DFT results

Task: estimate the HSE06@PBE result for Tl2ZnCl4 (P21).
Answer: theoretical smallest direct gap 4.950 eV

Q: What does PET-OMat-S (machine-learned potential) give for tetragonal Ni₈PI (P4̄, No. 81)?
A: The lowest optical phonon frequency at Γ (imaginary shown as negative) is 29.55 cm⁻¹.

Q: What does PW91 give for epsilon-iron (+3% uniaxial strain along [11-20], other dimensions held) (remark: doubtful)?
A: The DOS within ~0.2 eV of EF is 1.335 states/eV per atom, the average electron speed at the Fermi level is 3.416 10⁵ m/s, the energy relative to the unstrained structure is 14.52 meV/atom and the uniaxial stress (+ tensile, − compressive) is 13.83 GPa.

Task: estimate the GGA-PBEsol result for HfNbN2 (P3m1) (on the lattice of TaNbN2).
Answer: DOS within ~0.2 eV of EF 0.688 states/eV per atom and average electron speed at the Fermi level 3.113 10⁵ m/s

Q: What does GGA-PBEsol give for rhombohedral AuSbO₂ (R3̄m, No. 166) (at 10 GPa)?
A: The atomic volume is 16 A^3/atom.

Q: What does GGA-PBEsol give for trigonal CoZnO₂ (P3m1, No. 156) (spins ferromagnetic)?
A: The unit-cell parameter a is 3.189 angstrom, the c is 5.238 angstrom, the mass per unit volume is 5.625 g/cm^3 and the average nearest-neighbor distance is 1.952 angstrom.

Q: What does PET-MAD-S 1.6+D3(BJ) (machine-learned potential) give for monoclinic BiSbSeTe₂ (Cm, No. 8)?
A: The atomic volume is 32 A^3/atom.

Q: What does LDA give for triclinic AgSnF₆ (P1̄, No. 2)?
A: The unit-cell parameter a is 4.890 angstrom, the unit-cell parameter b is 5.009 angstrom, the c is 5.578 angstrom, the mass per unit volume is 5.293 g/cm^3, the shortest center-to-vertex distance in the Ag coordination polyhedron is 2.078 angstrom and the maximum first-shell Ag–neighbour separation r_max is 2.079 angstrom.
Experimentally, AgSnF6 (P-1) has a = 5.204, b = 5.253, c = 5.632 Å (powder, on the paper's own axes).

Task: estimate the GGA-PBE result for oldhamite (calcium sulfide) (+0.75% biaxial strain in the (001) plane).
Answer: total (electronic + ionic) dielectric constant 13
In the lab, unstrained CaS (Fm-3m) shows a static permittivity of 9.3.

Q: What does HSE give for orthorhombic ordered In₀.₅Ga₀.₅P (Pmc2₁, No. 26) (Pm order with 67% unlike pairs) (remark: doubtful: it includes the strain energy of another functional's geometry)?
A: The energy per atom referenced to the P3m1 atomic arrangement is -21.88 meV/atom.

Task: estimate the GGA-PBEsol result for BaTaO3 (Pm-3m).
Answer: DOS within ~0.2 eV of EF 0.228 states/eV per atom

Task: estimate the LDA result for PbNbO3 (Pm-3m) (on the lattice of BaNbO3).
Answer: bulk modulus 190 GPa

Task: estimate the r²SCAN result for rock-salt tin monosulfide.
Answer: atomic volume 25 A^3/atom
As measured, it has a volume of 24.39 Å³/atom (diffraction).

Task: estimate the PBE+D3(BJ) result for ReSSe (P-3m1).
Answer: atomic volume 18 A^3/atom

Q: What does BLYP give for AlB2-type tungsten diboride?
A: The DOS within ~0.2 eV of EF is 0.539 states/eV per atom and the average electron speed at the Fermi level is 6.421 10⁵ m/s.

Task: estimate the GGA-PBEsol result for SnSi4 (R3m) (on the lattice of GeSi4) (remark: without LO-TO splitting).
Answer: highest Γ-point phonon frequency 525 cm⁻¹